First-principles data

SrTaN$_{2}$ (R-3m, No. 166)
functional: DFT (PBEsol)
phonon-limited resistivity at 300 K: 35.5 μΩ cm

HfAuZn2 (F-43m), on the lattice of HfPdZn2
functional: DFT (r2SCAN)
phonon-limited resistivity at 300 K: 28.4 μΩ cm

Ir$_{2}$RhCu (Pmm2, No. 25), fixed Ir$_{2}$RhPt cell
functional: DFT (r2SCAN)
phonon-limited resistivity at 300 K: 17.2 μΩ cm

PtCu (P4/mmm, No. 123), fixed PtPd cell
functional: DFT (r2SCAN)
phonon-limited resistivity at 300 K: 11.3 μΩ cm

Sc$_{3}$Ir$_{2}$Ni (Cmmm, No. 65)
functional: DFT (r2SCAN)
phonon-limited resistivity at 300 K: 6.9 μΩ cm

Zr4CdSiC2 (P-6m2), on the lattice of Zr4InSiC2
functional: DFT (PBEsol)
phonon-limited resistivity at 300 K: 50.3 μΩ cm

YCo$_{2}$Ge$_{2}$ (I4/mmm, No. 139)
functional: DFT (PBEsol)
phonon-limited resistivity at 300 K: 16.9 μΩ cm

BaCa$_{3}$Al$_{8}$ (P3m1, No. 156)
functional: DFT (PBEsol)
phonon-limited resistivity at 300 K: 30.0 μΩ cm

TiZnB (P-3m1, No. 164)
functional: DFT (r2SCAN)
phonon-limited resistivity at 300 K: 37.4 μΩ cm

Al2C (P-3m1)
functional: DFT (PBEsol)
phonon-limited resistivity at 300 K: 12.6 μΩ cm

MgLa$_{2}$Zn$_{3}$Al$_{4}$ (P-4m2, No. 115)
functional: DFT (PBEsol)
phonon-limited resistivity at 300 K: 22.1 μΩ cm

Sc$_{3}$PdGa$_{3}$Ge$_{2}$ (P-62m, No. 189)
functional: DFT (PBEsol)
phonon-limited resistivity at 300 K: 51.7 μΩ cm

HfCu$_{2}$Si$_{2}$ (I4/mmm, No. 139)
functional: DFT (PBEsol)
phonon-limited resistivity at 300 K: 25.4 μΩ cm

MoNbCSn (P-3m1, No. 164)
functional: DFT (r2SCAN)
phonon-limited resistivity at 300 K: 38.7 μΩ cm

TaAuPtPd (I-4m2, No. 119)
functional: DFT (r2SCAN)
phonon-limited resistivity at 300 K: 45.5 μΩ cm

fcc Pd
functional: DFT (PBEsol)
phonon-limited resistivity at 300 K: 8.2 μΩ cm
measured: resistivity 10.7 μΩ cm (291 K, conductivity)

Ti$_{2}$MoRu (Fm-3m, No. 225)
functional: DFT (r2SCAN)
phonon-limited resistivity at 300 K: 10.8 μΩ cm

ScHfRuNi (F-43m, No. 216)
functional: DFT (r2SCAN)
phonon-limited resistivity at 300 K: 11.2 μΩ cm

Ca$_{2}$PdPtN$_{2}$ (Pmmm, No. 47)
functional: DFT (r2SCAN)
remark: doubtful
phonon-limited resistivity at 300 K: 5.5 μΩ cm

TiVN (P3m1, No. 156)
functional: DFT (PBEsol)
remark: doubtful
phonon-limited resistivity at 300 K: 40.7 μΩ cm

Hf$_{3}$Ru$_{2}$Ir (P4/mmm, No. 123)
functional: DFT (r2SCAN)
phonon-limited resistivity at 300 K: 29.9 μΩ cm

MoNb3CN2 (Immm)
functional: DFT (PBEsol)
phonon-limited resistivity at 300 K: 26.5 μΩ cm

Co$_{2}$Al$_{5}$ (C2/m, No. 12)
functional: DFT (r2SCAN)
phonon-limited resistivity at 300 K: 20.1 μΩ cm

CaZnCu (P4/nmm, No. 129)
functional: DFT (r2SCAN)
phonon-limited resistivity at 300 K: 15.1 μΩ cm

TiTa$_{2}$Mo (F-43m, No. 216), fixed TiV$_{2}$Mo cell
functional: DFT (PBEsol)
phonon-limited resistivity at 300 K: 12.4 μΩ cm

TiZrV2N4 (P3m1), on the lattice of TiNbV2N4
functional: DFT (PBEsol)
phonon-limited resistivity at 300 K: 46.1 μΩ cm

TiVGe (Pmm2, No. 25)
functional: DFT (r2SCAN)
phonon-limited resistivity at 300 K: 28.1 μΩ cm

Sc$_{6}$Sn$_{2}$N (Fm-3m, No. 225)
functional: DFT (PBEsol)
phonon-limited resistivity at 300 K: 64.7 μΩ cm

ZrPtGe (P6$_{3}$mc, No. 186)
functional: DFT (PBEsol)
phonon-limited resistivity at 300 K: 61.1 μΩ cm
measured: ZrPtGe (Pnma): resistivity 431 μΩ cm (polycrystal, 300 K, four-probe)

TiNiSi$_{4}$ (P4/mmm, No. 123), -0.8% biaxial strain parallel to (100)
functional: DFT (PBEsol)
phonon-limited resistivity at 300 K: 15.0 μΩ cm

Ta$_{3}$In (P4/mmm, No. 123)
functional: DFT (PBEsol)
phonon-limited resistivity at 300 K: 26.4 μΩ cm

MoRh$_{6}$Sn (P4/mmm, No. 123), fixed MoRh$_{6}$Ga cell
functional: DFT (r2SCAN)
phonon-limited resistivity at 300 K: 13.5 μΩ cm